DFT results

* FrMnHP3O10 [C2]: r2SCAN+U Mn-site μ_spin magnitude (incl. SOC) 3.36 Bohr magnetons
* Ca2Al3 [Fdd2]: r2SCAN unscreened intraband plasma energy 2.84 eV, unscreened plasma energy (minimum over polarisation directions) 2.16 eV, lowest plasmon excitation energy 12.21 eV, plasmonic quality factor −ε_1/ε_2 at 633 nm 0.54, solar absorptance of an opaque sample 36 %, T_lum (film thickness 10 nm) 27 %
* FeCoAlSi [Pmmm]: r2SCAN reflectivity (450 nm) 40 %, reflectivity (550 nm) 45 %, reflectivity (633 nm) 47 %, reflectivity (650 nm) 47 %
* La3Pt4Cu2 [C2/m]: r2SCAN reflectivity (450 nm) 52 %, reflectivity (550 nm) 51 %, reflectivity (633 nm) 46 %, reflectivity (650 nm) 45 %
* Ti3Zn [I4/mmm]: r2SCAN logarithmic derivative of the magnetic moment with respect to volume 5.56, K 104 GPa
* Sc12Ni6Pd [Im-3]: r2SCAN unscreened plasma frequency 1.42 eV, square root of the mean-square Fermi velocity 1.33 ×10⁵ m/s, ρ_0 × λ 36.4 ×10⁻¹⁶ Ω m², transport spin polarisation -28 %
* K3TlTe2 [Ibam]: r2SCAN+rVV10 computed minimum vertical gap between the valence and conduction bands 1.34 eV, computed fundamental gap including spin–orbit effects 1.19 eV
* A-type diplutonium trioxide: r2SCAN+U average volume per atom 15.1 Å^3/atom [observed: volume 15.21 Å³/atom (diffraction)]